| Formula | Space group | System | Functional | Result | experiment |
|---|---|---|---|---|---|
| BeCo2O4 | Pnma | - | DD-r²SCANH | bandgap difference (lowest direct − fundamental, DD-r2SCANH) 0.09 eV | - |
| WB | Cmcm | - | r²SCAN, harmonic | lowest zone-center optical phonon frequency from r2SCAN (imaginary modes shown as negative) 86 1/cm; highest Γ-point phonon frequency without LO-TO splitting (r2SCAN) 802 1/cm; r2SCAN minimum phonon frequency ω_min over cell-doubling modes (< 0 if imaginary) 37 1/cm; most negative vibrational frequency with the r2SCAN meta-GGA (0 if all frequencies are real) 0 1/cm; upper limit of the r2SCAN phonon spectrum 802 1/cm; phonon DOS centroid (r2SCAN) 359 1/cm | - |
| CsLa2Ag3Te5 | Cmcm | temperature: 300 | r²SCAN+rVV10 | lattice thermal conductivity along the most conductive direction at 300 K (BTE, r2SCAN) 1.05 W/m-K; average LTC at 300 K excluding isotope scattering, from r2SCAN Boltzmann transport calculations 0.77 W/m-K; four-phonon contribution to the total scattering rate of heat-carrying phonons at 300 K (BTE, r2SCAN) 9.7 %; r2SCAN BTE mean free path Λ_50 at 50% thermal conductivity accumulation at 300 K 26.5 nm; a-axis lattice thermal conductivity at 300 K (r2SCAN, phonon BTE) 1.05 W/m-K; b-axis κ_l at T = 300 K obtained by solving the BTE with the r²SCAN functional 0.58 W/m-K | - |
| NaCa3Nb4O12 | Pm | - | DFT-r2SCAN | net magnetic moment μ 0.00 μ_B/atom | - |
| LiWAs | F-43m | - | r²SCAN+rVV10 | site magnetic moment (max.) 0.90 μ_B; μ_0M_s 0.33 T; magnitude of the spin polarisation P at the Fermi energy 81 %; energy by which FM order is favored over the best competing order 80 meV per magnetic atom | - |
| (112)-oriented Ba2Bi6O8Se3 surface | P-4m2 | - | r²SCAN+rVV10 | surface formation energy 0.60 J/m^2 | - |
| LaNiAsO6 | P6322 | - | DFT-r2SCAN | mean linear thermal expansion coefficient at 300 K within the full quasi-harmonic approximation (r2SCAN) 4.3 ppm/°C; fraction of the positive contribution to thermal expansion canceled by modes with negative Grüneisen parameters at 300 K (r2SCAN) 4 %; r2SCAN lattice thermal conductivity to linear CTE ratio κ_L/α at 300 K 3.33 MW/m | - |
| CuPtO2 | Pmna | - | r²SCAN+U | net magnetic moment μ 0.00 μ_B/atom | - |
| Sb2As2Te5S | R3m | - | HSE06 with spin-orbit coupling | direct–fundamental bandgap difference ΔE_g in HSE06 with SOC 0.00 eV | - |
| KTeO3 | Fm-3m | gap: G0W0 | derived from HSE06, and from the Bethe-Salpeter equation (on r²SCAN's bands, from G0W0's gap), with any spin-orbit correction | optical gap (first bright exciton, SOC-corrected) 2.08 eV | - |
| VO | P63/mmc | - | r²SCAN+U | mean atomic volume 10.0 A^3/atom | VO (Fm-3m): volume = 8.57 Å³/atom (diffraction) |
| Nb3V3O8 | P21/m | - | r²SCAN+U | net magnetic moment μ 0.00 μ_B/atom | - |
| K2CdGeSe4 | Pca21 | - | r²SCAN+rVV10 | net magnetic moment μ 0.00 μ_B/atom | - |
| CaNi2F6 | P-31m | - | r²SCAN+U | formation energy from the elements -2.94 eV/atom | - |
| BaDy2O4 | Pnma | temperature: 300 | Boltzmann equation in r²SCAN | κ_l,avg at T = 300 K (r²SCAN) 5.8 W/m-K; lowest principal lattice thermal conductivity at 300 K from the phonon Boltzmann equation with r2SCAN force constants 3.76 W/m-K; κ_L anisotropy (max/min) at 300 K from the r²SCAN phonon BTE 2.41; average frequency-normalised phonon broadening at 300 K at the r2SCAN level 2.3 %; fraction of the phonon thermal conductivity carried by interband tunneling at 300 K (r2SCAN BTE) 7.00 % | - |
| Sn(NH3)Br2 | Cm | - | DFT-HSE06 | calculated bandgap energy 3.26 eV | - |
| InBi | P4/mmm | - | DFT-PBEsol | incompressibility 48 GPa | - |
| NiBe3 | I4/mmm | - | DFT-r2SCAN | net magnetic moment μ 0.00 μ_B/atom | - |
| LiCu2O3 | Immm | - | r²SCAN+U+rVV10 | mean atomic volume 8.7 A^3/atom | - |
| BaCaIn4As2P2 | P-3m1 | start: r²SCAN, carriers: holes | G0W0 from r²SCAN | G0W0 hole effective mass along the lightest direction 0.07 mₑ; G₀W₀ quasiparticle hole mass in the direction of largest mass 0.54 mₑ; assured valence-band density of states effective mass in the G0W0 approximation 0.26 mₑ; p-type Fermi surface complexity factor N_v*K* from G0W0 1.9; assured hole complexity factor (G0W0) 1.9 | - |
| BaSrTi2O6 | Cm | - | r²SCAN+rVV10 | formation energy from the elements -3.52 eV/atom | - |
| Fe2Pd | Cmcm | - | DFT-r2SCAN | mean atomic volume 13.2 A^3/atom | - |
| Th6IrS4 | Cmcm | - | DFT-r2SCAN | D_calc 10.21 g cm⁻³; decomposition energy ΔE_d (compound minus competing phases) 61 meV per atom; atomization energy per atom 6.60 eV/atom; DOS at E_F 0.62 per eV per atom | - |
| Li2Si2O5 | P21/c | - | DFT-HSE06 | calculated bandgap energy 7.08 eV | - |